formula; symmetry; system; experimental value; method; remark; result
La4Y2O9; R3, no. 146; +1% biaxial strain in the (0001) plane; -; r2SCAN meta-GGA; -; "energy relative to the unstrained cell 2.344 meV/atom; mean in-plane stress, positive in tension 2.396 GPa"
Bi2IrCoO6; P4mm; -; -; BLYP; doubtful: it includes the strain energy of another functional's geometry; formation energy -0.76 eV/atom
Na2CO3; C2/m; +1% uniaxial strain along [001]; unstrained Na2CO3 (C2/m): volume = 11.39 Å³/atom (110 K, diffraction); DFT (PBEsol); -; volume 11.5 Å³/atom
La2MoSbS2; P-4m2, no. 115; -; -; MACE-MPA-0 (machine-learned potential); -; "elastic constant C11 107.0 GPa; elastic constant C12 83.29 GPa; elastic constant C13 44.75 GPa; elastic constant C33 132.0 GPa; elastic constant C44 -1.27 GPa"
TiGeSi2N4O2; P1, no. 1; +1% uniaxial strain along [010]; -; PET-OMAD-S (machine-learned potential); -; "energy relative to the unstrained cell 0.658 meV/atom; uniaxial stress, positive in tension 1.492 GPa"
WSSe; -; two-dimensional (2D) nanosheet; -; DFT (PBE); -; lowest optical phonon at the zone centre (negative if imaginary) 187.1 cm⁻¹
yttrium chromite; R-3c, no. 167; -1% biaxial strain in the (0001) plane; unstrained YCrO3 (orthorhombic perovskite, Pnma): ordered moment = 3 μB (for Cr, neutron diffraction); r2SCAN meta-GGA; -; largest spin moment on one atom 2.749 μB
Al3P2As; P3m1; -; -; DFT (PBEsol); -; "transverse speed of sound in a polycrystal 3.923 km/s; elastic Debye temperature 469.3 K"
SnGe; F-43m; -; -; DFT-LDA; -; "shear modulus (Hill average) 37.18 GPa; Young's modulus (Hill average) 91.26 GPa; elastic constant C11 91.87 GPa; elastic constant C12 37.73 GPa; elastic constant C44 45.99 GPa"
Ti2NbC2N; I4mm; -; -; PET-OMat-S (machine-learned potential); -; "shear modulus (Hill average) 166.2 GPa; Young's modulus (Hill average) 412.8 GPa; elastic constant C11 490.8 GPa; elastic constant C12 184.6 GPa; elastic constant C13 131.9 GPa; elastic constant C33 519.2 GPa"
LiCl; I4/mmm; -; LiCl (Fm-3m): band gap = 9.4 eV; PBE0@PBE; -; calculated smallest direct gap 8.110 eV
Hf2ZrRuN4; Pmmm, no. 47; +1.6% biaxial strain in the (001) plane; -; PET-MAD-S 1.6 (machine-learned potential); -; "energy relative to the unstrained cell 7.653 meV/atom; mean in-plane stress, positive in tension 6.728 GPa"
tin nitride; I-43d, no. 220; -; -; MACE-MPA-0 (machine-learned potential); -; lowest optical phonon at the zone centre (negative if imaginary) 77.81 cm⁻¹
In4GaYN6; Cm, no. 8; -; -; PET-MAD-S 1.6 (machine-learned potential); -; "shear modulus (Hill average) 53.22 GPa; Young's modulus (Hill average) 141.3 GPa; Poisson's ratio (Hill average) 0.328; longitudinal speed of sound in a polycrystal 5.706 km/s; transverse speed of sound in a polycrystal 2.889 km/s; elastic Debye temperature 388.9 K"
Hf2Ti2Si3Ge; Pm, no. 6; -; -; SevenNet-l3i5 (machine-learned potential); -; volume 16.5 Å³/atom
potassium niobate; P4mm, no. 99; -; -; HSE06@PBE; -; calculated smallest direct gap 4.322 eV
ordered Sc0.8In0.2N; Immm, no. 71; -; -; DFT (PBEsol); -; mean electron effective mass 0.29 m_e
ordered Bi2Te1.5Se1.5; -; two-dimensional (2D) nanosheet, +1.5% biaxial strain in its plane; -; RPBE; -; electron affinity 4.72 eV
LiCuIBr; P3m1, no. 156; -; -; DFT (PBEsol); -; volume 25.8 Å³/atom
ScAl2GaO6; R3, no. 146; +2.25% shear strain between [1-100] and [0001]; -; r2SCAN meta-GGA; -; mean electron effective mass 0.49 m_e
BaSrTi2O6; P4mm; +1.5% biaxial strain in the (001) plane; -; AM05; -; mean electron effective mass 0.58 m_e
Cd2AsI; P3m1, no. 156; -; -; B3LYP; -; calculated band gap 0.86 eV
Pb2BiTaO6; P4/mmm, no. 123; at 6 GPa; -; DFT (PBEsol); -; density of states within about 0.2 eV of the Fermi level 0.204 states/eV per atom
Ni; Fm-3m; -; volume = 10.94 Å³/atom (293 K, diffraction); r2SCAN meta-GGA; -; volume 10.5 Å³/atom
Re2MoO9; Cmmm; -; -; DFT (PBE); -; "density 5.621 g/cm³; lattice constant a 7.397 Å; lattice constant b 12.88 Å; lattice constant c 3.798 Å; mean distance from the Re site to its 6 nearest neighbours 1.898 Å"
HgSnSTe; R3m; -; -; PW91; -; "density of states within about 0.2 eV of the Fermi level 0.393 states/eV per atom; mean Fermi velocity 6.192 10⁵ m/s"
zinc-blende beryllium sulfide; -; -; band gap = 5.5 eV; HSE06@PBE; -; calculated band gap 4.13 eV
CoFe; I41/amd; -; CoFe (Pm-3m): ordered moment = 2.9 μB (for Fe); DFT (PBEsol); -; "density of states within about 0.2 eV of the Fermi level 1.191 states/eV per atom; spin polarisation near the Fermi level -38.76 %; largest spin moment on one atom 2.439 μB"
SbTe4; P4/mcc, no. 124; +2.4% biaxial strain in the (001) plane; -; PET-OMat-S (machine-learned potential); -; volume 35.6 Å³/atom
AuInH4; Cmmm, no. 65; at 4.5 GPa; -; PBE+D3(BJ); -; "lattice constant a 6.280 Å; lattice constant b 6.325 Å; lattice constant c 3.170 Å; density 8.329 g/cm³; mean distance to the nearest neighbour 1.851 Å; mean distance from the In site to its 6 nearest neighbours 2.091 Å"
SnCuO2; P4mm, no. 99; -; -; PBE+D3(BJ); -; "density 5.831 g/cm³; mean distance to the nearest neighbour 2.032 Å; lattice constant a 3.848 Å; lattice constant c 4.121 Å; mean distance from the Cu site to its 4 nearest neighbours 1.955 Å"
anatase HfO2; I41/amd; +1% biaxial strain in the (001) plane, other dimensions held; unstrained HfO2 (phase not stated): smallest direct gap = 5.9 eV; HSE06@PBE; -; calculated smallest direct gap 6.476 eV